Computed values

According to PBEsol, a film, in (010) orientation, of Ag2Cu2TeO6 (thickness: approx. 9 Å, indexing: ordered cell, substitution: Co for outermost Cu) has an EA of 4.6 eV. According to HSE06, NbPd (space group P4/mmm) has an average DOS within approximately ±0.2 eV of the Fermi level of 0.596 states/eV per atom and an average Fermi velocity of 7.299 10⁵ m/s. According to revTPSS, Pb3TeSeBr2 (space group P-1) (remark: doubtful: it includes the strain energy of another functional's geometry) has a formation energy from the elements of -0.7 eV atom⁻¹. At the r²SCAN+D4 level, Cs2K4I5Br (space group Amm2) shows an electron effective mass m* of 0.36 m0. According to PBEsol, neutral nitrogen in an interstitial position in ZrFe10Si2 (space group C2/m) (periodic cell with 26 atoms) (remark: doubtful: it relaxed to a cell whose proportions differ from the given one's by over 8%) has an average DOS within approximately ±0.4 eV of the Fermi level of 1.007 states/eV per atom, a degree of spin polarisation around E_F of -15.80 %, a net spin magnetization integrated over the cell of 32.27 Bohr magnetons and a largest single-site spin moment (m_max) of 2.187 Bohr magnetons. According to vdW-DF, ilmenite-type magnesium metasilicate has a calculated maximum bandgap in the neighbourhood of the Fermi energy of 6.503 eV and a calculated HOMO-LUMO energy gap ΔE_HL of 6.503 eV. In experiments on MgSiO3 (enstatite, Pbca), the band gap is 8.8 eV (300 K, normal-incidence specular reflectance). According to LDA, a neutral O interstitial in Ga3N2P (space group R3) (24-atom cell, from the pure elements) (remark: doubtful: it includes the strain energy of another functional's geometry) has an energy of formation of -1.1 eV. According to LDA, La2ScZn(110) surface (space group P4mm) (7.5 Å thick film) has a work function Φ of 3.2 eV. According to r2SCAN, the (110) surface of Au2Al (space group Fm-3m) (8.5 Å film) has a calculated bandgap energy of 0.0 eV. Experimentally, bulk Au2Al (phase not stated) has a band gap of 0 eV (metallic, no gap). According to PBEsol, C38-type manganese aluminum germanide has a lattice parameter a of 3.844 Å and a length of lattice vector c of 5.839 Å. In the lab, it shows a = 3.914, c = 5.933 Å (diffraction). At the HSE06 level, Nb3WMo4 (space group P4/mmm) shows a formation energy from the elements of -0.1 eV atom⁻¹. According to HSE12, BaCu2Al(010) surface (space group Pmmn) (13.9 Å thick film) has a calculated bandgap energy of 0.0 eV. According to r2SCAN, a neutral Sc vacancy in ScZn2SbO6 (space group R3) (40-atom cell) has a mean outward relaxation of the nearest neighbours around the defect of 0.112 Å and a greatest distance moved by any host atom of 0.485 Å. At the HSE06 level, a (11-20) slab of potassium hexafluoroarsenate (KAsF6) (space group R-3m) (7.5 Å thick film) shows an ionisation energy of 11.3 eV. At the M08-HX level, CaTiPbO5 (space group P-1) shows a calculated bandgap energy of 5.7 eV. According to r2SCAN, RhCo2Ni2Al5(101) surface (space group P4/mmm) (8.4 Å thick film) has a net magnetization of 0.2 μ_B/atom. At the PBEsol level, Mn3Fe2Co2(11-20) surface (space group R3m) (3.6 Å thick film) (remark: doubtful) shows an average nearest-neighbour interatomic distance of 2.341 Å, a height difference between the highest and lowest nuclei in the film of 2.738 Å and a shortest interatomic distance of 2.245 Å. At the HISS+SOC level, Ga3Al2P3Sb2(11-20) surface (space group R3m) (8.1 Å thick film) shows a calculated bandgap energy of 1.6 eV. At the BEEF-vdW level, the (101) surface of NbCu2 (space group I4/mmm) (10.5 Å film) (remark: doubtful: it includes the strain energy of another functional's geometry) shows a surface energy per unit area of 1.9 J m⁻². According to PBEsol, InGa4NAs4 (space group R3m) has a formation energy from the elements of -0.2 eV atom⁻¹. According to PBEsol+DMFT, the (11-20) surface of ScMoO2 (space group R-3m) (10.6 Å film) has a largest long-lived d-shell local moment in the paramagnetic state of 1.265 Bohr magnetons and an instantaneous d-shell moment (maximum over sites) of 2.123 Bohr magnetons. At the PBEsol level, Sn2MnTe4(110) surface (space group C2/m) (11.7 Å thick film) shows a work function Φ of 4.7 eV. At the PET-OMAD-S (machine-learned potential) level, the (010) surface of SrAuSbSe3 (space group P21/m) (4.0 Å film) shows a surface energy per unit area of 0.3 J m⁻². At the r²SCAN+D3(BJ) level, TaGeTe4 (space group Cmc21) shows a formation energy from the elements of -0.2 eV atom⁻¹. According to r2SCAN, the (10-10) surface of Ni3In2 (space group P63/mmc) (9.0 Å film) has a work function Φ of 4.3 eV. According to optB86b-vdW, a neutral Pb-on-Se antisite (site 4 of 4) in MgPb2Se3 (space group P-3m1) (48-atom cell) (remark: doubtful: the moment doesn't fit the electron count, so bands are partly filled on this k-mesh) has a calculated HOMO-LUMO energy gap ΔE_HL of 0.000 eV. At the PBEsol+DMFT level, Ba3Fe2PbO9 (space group P-3m1) shows a largest long-lived d-shell local moment in the paramagnetic state of 3.811 Bohr magnetons and an instantaneous d-shell moment (maximum over sites) of 3.966 Bohr magnetons. According to r2SCAN, Ta8Ru(110) surface (space group I4/mmm) (6.9 Å thick film) has a work function Φ of 4.9 eV. At the PBEsol level, Sc6Bi2SbSe3 (space group C2/m) shows a formation energy from the elements of -1.2 eV atom⁻¹. According to HSE06, Rb6HgS4 (space group P63mc) has a calculated maximum bandgap in the neighbourhood of the Fermi energy of 2.501 eV and a calculated HOMO-LUMO energy gap ΔE_HL of 2.501 eV. According to rSCAN, a neutral vacant scandium site in scandium arsenide (ScAs) (space group P63/mmc) (periodic cell with 32 atoms) has an average DOS within approximately ±0.4 eV of the Fermi level of 0.270 states/eV per atom. At the r²SCAN+rVV10 level, Fe substituting for Cr in Hf2TiCrN4 (space group I-4m2) (1 in 4) (remark: doubtful: it includes the strain energy of another functional's geometry) shows an energy of substitution of 0.7 eV.